First-principles data

r²SCAN+U+rVV10 run on MnI2 in P-3m1, at 300 K finished: phonon thermal conductivity (κ_ph) = 1.9 W m⁻¹ K⁻¹, lattice thermal conductivity without isotope scattering = 1.9 W m⁻¹ K⁻¹, lattice thermal conductivity of a polycrystal with 100 nm grains = 1.5 W m⁻¹ K⁻¹, phonon thermal diffusivity D_ph = 1.6 mm²/s, constant-volume heat capacity = 1.20 MJ/(m³ K), heat-capacity-weighted anharmonic linewidth (% of frequency) = 3.9
r²SCAN+U and HSE06 run on Sr3Cr2HfO9 in C2 (remark: signs depend on the cell's orientation) finished: piezo coefficient d14 = 2.4 pC/N, piezo coefficient d16 = -3.0 pC/N, piezo coefficient d21 = 0.0 pC/N, piezo coefficient d22 = -3.7 pC/N, piezo coefficient d23 = 1.0 pC/N, piezo coefficient d25 = 2.7 pC/N
r²SCAN run on Ti3TaAl2C2 in P3m1 finished: temperature coefficient of resistivity at 300 K = 0.43 % per K, ρ(77 K) = 1.5 uOhm cm, resistivity of a 8 nm nanowire along the most favorable of the three axes at 300 K = 30 uOhm cm, current-weighted electron mean free path at 300 K = 11 nm, Drude scattering time τ at 300 K = 23 fs, electronic thermal conductivity κ_e at 300 K estimated using the Wiedemann-Franz law = 36 W m⁻¹ K⁻¹
r²SCAN run on orthorhombic MnCoSi finished: phonon free energy at 50 K = 48 meV per atom, phonon free energy at 100 K = 47 meV per atom, phonon free energy at 200 K = 36 meV per atom, phonon free energy at 298 K = 17 meV per atom, phonon free energy at 600 K = -84 meV per atom, phonon free energy at 1000 K = -275 meV per atom
r²SCAN run on Hf3GeO8 in I-42m finished: mean ε_∞ = 4.50, orientationally averaged static dielectric constant ε(0) = 21.8, mean polar phonon frequency = 67 meV, mean phonon energy = 48 meV
r²SCAN run on scheelite-type ScVO4 finished: frequency ω of the strongest infrared-active mode = 717 cm^-1, intensity of the strongest infrared line = 3477 km/mol, sum of IR intensities = 8144 km/mol, highest longitudinal-optic (LO) polar mode frequency = 914 cm^-1
r²SCAN run on Sr2HoNbO6 in P21/c (remark: 4f levels left out) finished: calculated energy gap = 3.83 eV
r²SCAN run on Ag3AsS4 in I-42m finished: mean atomic volume = 22.7 Å3/atom [measured: Ag3AsS4 (Pmn21): volume = 22.33 Å³/atom (diffraction)]
r²SCAN run on BaAg2GeF8 in P2/m finished: total (electronic + ionic) dielectric constant = 8.2
r²SCAN+SOC run on Cu2CdSiTeS3 in Cm, holes in the valence band (remark: The undoped crystal's own electrons and holes change the coefficient by 10 μV/K or more up to 10¹⁸ per cm³ at 900 K, and the second set's often at heavier doping and lower temperature too. Those values hang on the gap, and on giving electrons and holes the same relaxation time. r2SCAN usually makes a gap too narrow. HSE06 gives these bands a gap of 1.70 eV) finished: (S²σ/τ)_max at T = 300 K = 17 ×10¹⁰ W/(m K² s), (S²σ/τ)_max at T = 600 K = 40 ×10¹⁰ W/(m K² s), (S²σ/τ)_max at T = 900 K = 58 ×10¹⁰ W/(m K² s)
r²SCAN+U and HSE06 run on fayalite (Fe2SiO4) finished: total (electronic + ionic) dielectric constant = 8.8 [measured: static permittivity = 8.8 (along c, two-terminal capacitance at 1 MHz)]
r²SCAN+rVV10 run on SnGeTe2 in R-3m finished: calculated energy gap = 0.18 eV
r²SCAN+rVV10 and r²SCAN run on AsS5F in P1 finished: largest longitudinal component of the piezoelectric stress tensor in any direction = 0.32 C/m², hydrostatic piezoelectric strain coefficient (magnitude) = 5.4 pC/N, highest thickness coupling coefficient k_t² = 1.8 %, peak electromechanical coupling k² of the shear thickness mode = 2.4 %, maximum e_31,f of a clamped film = 0.16 C/m², maximum energy harvesting figure of merit = 0.46 GPa
r²SCAN+SOC run on T-YTaO4, holes in the valence band finished: thermopower at 600 K for a doping level of 1e+18 cm⁻³ = 809 μV/K, thermopower at 600 K for a doping level of 1e+19 cm⁻³ = 611 μV/K, thermopower at 600 K for a doping level of 1e+20 cm⁻³ = 413 μV/K, thermopower at 600 K for a doping level of 1e+21 cm⁻³ = 217 μV/K
HSE06+SOC run on ordered InAs0.75P0.25 in P-43m finished: thermoelectric power of the undoped crystal at 600 K with density-of-states scattering = -434 μV/K, thermoelectric power of the undoped crystal at 900 K with density-of-states scattering = -276 μV/K
r²SCAN run on SrCuScSe3 in Cmcm finished: phonon cutoff frequency = 270 cm^-1, highest zone-centre LO frequency = 270 cm^-1, mean phonon frequency = 138 cm^-1, Debye temperature Θ_D based on the mean phonon frequency ⟨ω⟩ = 266 K, largest phonon DOS gap = 0 cm^-1, E_ZPE = 25.8 meV per atom
r²SCAN run on ZnN2H4Te in P21 finished: RI for light linearly polarised in the direction θ = 1° (from z), φ = 0° (from x) = 1.919, n_b = 2.192, RI for light linearly polarised in the direction θ = 89° (from z), φ = 180° (from x) = 2.278
r²SCAN+SOC run on Mg2TeS in R3m, holes finished: thermopower at 900 K for a doping level of 1e+18 cm⁻³ = 612 μV/K, thermopower at 900 K for a doping level of 1e+19 cm⁻³ = 414 μV/K, thermopower at 900 K for a doping level of 1e+20 cm⁻³ = 219 μV/K, thermopower at 900 K for a doping level of 1e+21 cm⁻³ = 73 μV/K
r²SCAN+SOC run on Ba5Sb3F in I4/mcm (remark: The undoped crystal's own electrons and holes change the coefficient by 10 μV/K or more up to 10¹⁸ per cm³ at 900 K, and the second set's often at heavier doping and lower temperature too. Those values hang on the gap, and on giving electrons and holes the same relaxation time. r2SCAN usually makes a gap too narrow. HSE06 gives these bands a gap of 0.95 eV) finished: undoped electrical conductivity over relaxation time at 600 K = 0.0025 ×10¹⁸ per Ω m s, undoped electrical conductivity over relaxation time at 900 K = 0.057 ×10¹⁸ per Ω m s
r²SCAN run on SiO2 in I-43m finished: mean atomic volume = 18.8 Å3/atom [measured: SiO2 (P3221): volume = 12.56 Å³/atom (298 K, diffraction)]
PBEsol+SOC run on BaIrCuAl5 in Imm2 finished: temperature coefficient of resistivity at 300 K = 0.37 % per K, ρ(77 K) = 2.8 uOhm cm, resistivity of a 8 nm nanowire along the most favorable of the three axes at 300 K = 26 uOhm cm, current-weighted electron mean free path at 300 K = 11 nm, Drude scattering time τ at 300 K = 15 fs, electronic thermal conductivity κ_e at 300 K estimated using the Wiedemann-Franz law = 39 W m⁻¹ K⁻¹
r²SCAN and HSE06 run on RuP3O9 in P21/c finished: frequency ω of the strongest infrared-active mode = 965 cm^-1, intensity of the strongest infrared line = 1992 km/mol, sum of IR intensities = 12212 km/mol, highest longitudinal-optic (LO) polar mode frequency = 1317 cm^-1
r²SCAN+SOC run on příbramite (CuSbSe2), negative charge carriers (e⁻) (remark: The undoped crystal's own electrons and holes change the coefficient by 10 μV/K or more up to 10¹⁸ per cm³ at 600 K and up to 10¹⁹ at 900 K, and the second set's often at heavier doping and lower temperature too. Those values hang on the gap, and on giving electrons and holes the same relaxation time. r2SCAN usually makes a gap too narrow. HSE06 gives these bands a gap of 1.14 eV) finished: (S²σ/τ)_max at T = 300 K = 29 ×10¹⁰ W/(m K² s), (S²σ/τ)_max at T = 600 K = 65 ×10¹⁰ W/(m K² s), (S²σ/τ)_max at T = 900 K = 89 ×10¹⁰ W/(m K² s)
r²SCAN+U run on Ba3CoO5 in I4/mcm finished: frequency-pressure slope of the highest phonon mode = 5.1 cm-1/GPa, γ_i of the highest-frequency mode = 0.55, min. Grüneisen γ (modes ≥ 50 cm-1) = 0.16, B_0 = 77 GPa
r²SCAN+SOC run on TiS5 in Cmcm, holes in the valence band (remark: The undoped crystal's own electrons and holes change the coefficient by 10 μV/K or more up to 10¹⁹ per cm³ at 300 K, up to 10¹⁹ at 600 K and up to 10²⁰ at 900 K, and the second set's often at heavier doping and lower temperature too. Those values, of which some even have their sign reversed, hang on the gap, and on giving electrons and holes the same relaxation time. r2SCAN usually makes a gap too narrow. HSE06 gives these bands a gap of 0.06 eV) finished: (S²σ/τ)_max at T = 300 K = 8.9 ×10¹⁰ W/(m K² s), (S²σ/τ)_max at T = 600 K = 12 ×10¹⁰ W/(m K² s), (S²σ/τ)_max at T = 900 K = 18 ×10¹⁰ W/(m K² s)
r²SCAN run on NaGaO2 in R-3m, T = 300 K finished: phonon frequency below which 50% of the heat is carried for a grain size of 100 nm = 144 cm^-1, phonon frequency below which 90% of the heat is carried for a grain size of 100 nm = 290 cm^-1
r²SCAN+rVV10 run on Sr3Ga2Sb4 in C2/c finished: average vibrational frequency of the strontium atoms = 98 cm^-1, average vibrational frequency of the gallium atoms = 145 cm^-1, average vibrational frequency of the antimony atoms = 106 cm^-1
r²SCAN+rVV10 and r²SCAN run on Cd2Sn2SbP3 in C2 finished: mean ε_∞ = 12.47
HSE06+SOC run on Sr3SiO in Pnma finished: intrinsic carrier density at 600 K = 2.4e+16 per cm³, intrinsic carrier density at 900 K = 5.6e+17 per cm³
r²SCAN+rVV10 run on Al4(P2S6)3 in C2, T = 300 K finished: ω at 50% κ_ph accumulation = 50 cm^-1, ω at 90% κ_ph accumulation = 92 cm^-1
r²SCAN run on KPrP4O12 in P21 (remark: signs depend on the cell's orientation) finished: piezo coefficient d34 = -3.0 pC/N, piezo coefficient d36 = -1.3 pC/N
HSE06+SOC run on K3CaHP2O8 in C2/m, negative charge carriers (e⁻) finished: thermopower at 900 K for a doping level of 1e+18 cm⁻³ = -550 μV/K, thermopower at 900 K for a doping level of 1e+19 cm⁻³ = -353 μV/K, thermopower at 900 K for a doping level of 1e+20 cm⁻³ = -168 μV/K